First-principles data

SevenNet-0 (machine-learned potential) predicts that SrSi2-type barium silicide has a lowest zone-center optical phonon frequency (negative if imaginary) of 31.35 cm^-1. MACE-MPA-0 (machine-learned potential) predicts that Cd<sub>5</sub>ZnS<sub>3</sub>Te<sub>3</sub> in Cm has a polycrystalline shear modulus in the Voigt-Reuss-Hill approximation of 14.86 GPa, a polycrystalline Young's modulus (Hill) of 39.78 GPa, a ν<sub>H</sub> of 0.338, a longitudinal acoustic velocity (polycrystalline average) of 3.447 km/s, a v<sub>t</sub> (polycrystal) of 1.703 km/s and an elastic-constant Debye temperature T<sub>D</sub> of 183.4 K. DFT (r2SCAN) predicts that Pb2CoPO6 in Fm-3m has an atomic volume of 10.9 Å³/atom. DFT-PBEsol predicts that carbon dioxide in P2<sub>1</sub>/c has a ρ<sub>calc</sub> of 3.282 g/cm3, a mean NN distance of 1.367 Å, an a-axis length of 7.209 Å, a lattice parameter b of 6.874 Å, a c lattice constant of 7.189 Å and a lattice angle β of the conventional cell of 90.48 °. When CO2 (solid, Pa-3) is measured, the density is 1.56 g/cm³ (solid). HSE06+D3 predicts that C<sub>8</sub>H<sub>8</sub>N<sub>4</sub>O<sub>2</sub> in P2<sub>1</sub>/c has a computed bandgap of 5.62 eV. HSE06+D3 predicts that CdI2-type SiS2 in P-3m1 (+6.75% shear strain between [0001] and [11-20]) has an electron band mass of 0.37 m₀. DFT-PBEsol predicts that Ru<sub>3</sub>Mo<sub>4</sub> in I4/mmm (remark: without LO-TO splitting) has a highest phonon wavenumber at q = 0 (without LO–TO splitting) of 228 cm^-1. DFT (r2SCAN) gives Lu<sub>3</sub>S<sub>4</sub> in C2/m an atomic volume of 22.5 Å³/atom. r²SCAN+D3(BJ) predicts that 413 MAX phase Ti<sub>4</sub>AlN<sub>3</sub> (+2% biaxial strain in the (10-10) plane) has an atomic volume of 11.4 Å³/atom. In the lab, unstrained Ti4AlN3 (P63/mmc) shows a volume of 11.33 Å³/atom (diffraction). PBEsol+SOC gives manganese(II) hydride in Fm-3m a density of states N(E) averaged over approximately E<sub>F</sub> ± 0.4 eV of 0.394 states/eV per atom, a max. atomic spin moment m<sub>s</sub> of 2.463 μB and a maximum absolute m<sub>orb</sub> over all atomic sites of 0.015 μB. PBEsol+DMFT gives vanadium(V) sulfide in P2<sub>1</sub>/m a max. long-lived d moment (PM state) of 0.095 μB, a max. d-shell μ<sub>inst</sub> of 1.753 μB and an effective mass enhancement of 1.161. MGGAC gives Ru<sub>4</sub>FeGa<sub>5</sub> in P4/mmm (remark: doubtful) a degree of spin polarisation around E<sub>F</sub> of -16.51 %. r²SCAN-L predicts that FeGe2 in I4/mcm has a net spin moment of 0.44 μB/atom. DFT-PBEsol gives orthorhombic bismuth triselenide in Pnma (+1.5% biaxial strain in the (001) plane, other dimensions held) an energy relative to the unstrained structure of 2.692 meV atom⁻¹ and a half-trace of the in-plane stress tensor (compression negative) of 1.040 GPa. DFT (r2SCAN) predicts that Sc<sub>2</sub>FeAl<sub>4</sub>Ga<sub>2</sub> in I4/mmm (on the lattice of Sc2FeAl4Si2) has an elastic modulus C<sub>33</sub> of 216.6 GPa, an elastic modulus C<sub>44</sub> of 43.17 GPa, a ν<sub>H</sub> of 0.272, a longitudinal acoustic velocity (polycrystalline average) of 6.590 km/s, a v<sub>t</sub> (polycrystal) of 3.687 km/s and an elastic-constant Debye temperature T<sub>D</sub> of 479.4 K. r²SCAN+SOC predicts that Zr<sub>2</sub>CoNi<sub>3</sub>Ge<sub>3</sub> in Amm2 (-1% biaxial strain in the (001) plane) has an atomic volume of 14.0 Å³/atom.